First-principles data

crystal & symmetry & case & theory & remark & result & measured \\
\hline
tetragonal BaSrHfZrO$_{6}$ & No. 131 & - & MACE-MPA-0 (machine-learned potential) & - & formation energy -3.44 eV/atom & - \\
monoclinic CsBSe$_{3}$ & No. 14 & -2% uniaxial strain along [010] & GGA-PBEsol & - & average volume per atom 28.1 A^3/atom & unstrained CsBSe3 (P21/c): volume 28.56 Å³/atom (diffraction) \\
Sn3SSeTe & P3m1 & - & r²SCAN & - & crystallographic density D$_{x}$ 5.803 g/cm³; mean NN distance 2.906 angstrom; cell length a 4.275 angstrom; unit-cell edge length c 10.75 angstrom; mean Sn-site bond distance (CN = 6) 3.060 angstrom & - \\
tetragonal MgZn$_{3}$O$_{4}$ & No. 121 & - & r²SCAN & - & average volume per atom 11.8 A^3/atom & - \\
orthorhombic Rb$_{3}$MnNiO$_{4}$ & No. 63 & - & PBE+U & - & cell length a 6.417 angstrom; b 9.769 angstrom; unit-cell edge length c 10.91 angstrom & - \\
cubic Mg$_{3}$Pd$_{3}$As$_{4}$ & No. 215 & - & GGA-PBEsol & - & formation energy -0.30 eV/atom & - \\
monoclinic Hg$_{2}$Al$_{3}$InSe$_{8}$ & No. 5 & - & GGA-PBEsol & - & formation energy -0.61 eV/atom & - \\
tetragonal BaMnSb$_{2}$ & No. 139 & - & HSE & - & calculated energy gap 0.00 eV & - \\
orthorhombic InGaS$_{2}$ & No. 23 & - & GGA-PBE & - & average volume per atom 24.1 A^3/atom & - \\
B6N5P & Cm & +2% biaxial strain in the (010) plane, other dimensions held & GGA-PBEsol & - & effective mass of electrons 0.45 m_e & - \\
rock-salt CrN & Fm-3m & - & AM05 & not the ground state & net spin moment 0.75 Bohr magnetons per atom & - \\
hexagonal YAlO3 & P63/mmc & -1.6% uniaxial strain along [1-100] & HSE06@PBE & - & calculated energy gap 5.45 eV & - \\
orthorhombic Ta$_{2}$NiS$_{5}$ & No. 63 & +1% biaxial strain in the (010) plane & PBE+D3(BJ) & - & cell length a 3.398 angstrom; b 11.91 angstrom; unit-cell edge length c 15.16 angstrom; crystallographic density D$_{x}$ 6.287 g/cm³; mean NN distance 2.342 angstrom; d$_{min}$(S–first shell) 2.213 angstrom & Ta2NiS5 (orthorhombic, Cmcm): a = 3.415, b = 12.146, c = 15.097 Å (earlier experimental structure determination, on the paper's own axes) \\
tetragonal GeBiSbSe$_{4}$ & No. 119 & - & HSE & - & calculated energy gap 0.00 eV & - \\
trigonal TaNbVN$_{3}$ & No. 156 & - & PET-OMAD-S (machine-learned potential) & - & average volume per atom 10.0 A^3/atom & - \\
NiCu & Pm-3m & - & GGA-PBEsol & - & average volume per atom 10.8 A^3/atom & - \\
Pb2OF2 & C2/m & - & DFT-LDA & - & effective mass of electrons 0.71 m_e & - \\
rhombohedral K$_{3}$Li$_{3}$PAs & No. 160 & -0.8% biaxial strain in the (0001) plane & HSE06@PBE & - & calculated energy gap 1.81 eV & - \\
monoclinic RuIr$_{2}$Co & No. 12 & +0.8% biaxial strain in the (001) plane & BLYP & - & net spin moment 0.32 Bohr magnetons per atom & - \\
rhombohedral HfZr$_{3}$S$_{8}$ & No. 166 & - & MACE-MPA-0 (machine-learned potential) & - & formation energy -1.34 eV/atom & - \\
orthorhombic Cd$_{3}$SeTe$_{2}$ & No. 44 & - & GGA-PBE & - & calculated E$_{g}$^dir 0.547 eV & - \\
K4Mn3O6 & P-1 & - & PBE+U & - & largest atomic spin magnetic moment 3.710 μ_B & - \\
cubic perovskite PbSnO$_{3}$ & No. 221 & - & MACE-MPA-0 (machine-learned potential) & - & G$_{H}$ 76.28 GPa; polycrystalline Young's modulus (Hill) 195.3 GPa; elastic stiffness constant C$_{11}$ 258.2 GPa; elastic stiffness constant C$_{12}$ 93.35 GPa; elastic stiffness constant C$_{44}$ 72.43 GPa; polycrystalline Poisson's ratio ν (Hill average) 0.281 & - \\
Pt2Al3 & P-3m1 & - & PW91 & - & average volume per atom 16.5 A^3/atom & - \\